Simulation summary

lutetium indium selenide (LuInSe₂) (R3m), (0001) biaxial strain, ε = -1% / HISS / V/N: 27.4 A^3/atom
ordered HgSe₀.₅S₀.₅ (P1) / rVV10 / V/N: 26.4 A^3/atom
CdIn₂GeAs₄ (I4̄2m) / PET-OMat-S+D3(BJ) (machine-learned potential) / V/N: 27.0 A^3/atom
BiIn₂SbTe₆ (Pm) / rVV10 / V/N: 33.9 A^3/atom
Pb₄GeS₃Se₂ (I4mm) / HSE / V/N: 27.0 A^3/atom
Cd₄Zn₂SeS₃Te₂ (C2), (001) biaxial strain, ε = -1.5% / Stillinger-Weber (force field) / V/N: 25.8 A^3/atom
orthorhombic SiS₂, uniaxial [010] strain of -1.5% / rev-vdW-DF2 / V/N: 24.0 A^3/atom; vs measured: unstrained SiS2 (Ibam): volume = 24.65 Å³/atom (diffraction)
ordered Mg₀.₅Cd₀.₅S (P4̄m2) / r2SCAN+D4 / V/N: 23.7 A^3/atom
lanthanum cadmium silicide (La₂CdSi) (Fm3̄m) / optB88-vdW / V/N: 27.5 A^3/atom
ordered Mg₀.₂Cd₀.₈O (I4/m), (100) biaxial strain, ε = -2% / GGA-PBEsol / V/N: 12.1 A^3/atom
Rb2PdAs2 (Cmcm) / rMS-RPBEl / V/N: 33.5 A^3/atom
NaH2SI (Pmma) / HSE / V/N: 25.0 A^3/atom
ordered PbS₀.₄Se₀.₆ (R3̄m) / GGA-PBEsol / V/N: 27.3 A^3/atom
hafnium indium nitride (HfIn₃N₄) (Pm3̄m), (110) biaxial strain, ε = -0.8% / rVV10 / V/N: 13.3 A^3/atom
magnesium molybdenum oxide (MgMoO₄) (C2/c) / LDA / V/N: 10.9 A^3/atom; vs measured: MgMoO4 (C2/m): volume = 13.23 Å³/atom (293 K, diffraction)
Zn4InGaO7 (P63/mmc), +2.4% biaxial strain in the (0001) plane / GGA-PBEsol / V/N: 12.1 A^3/atom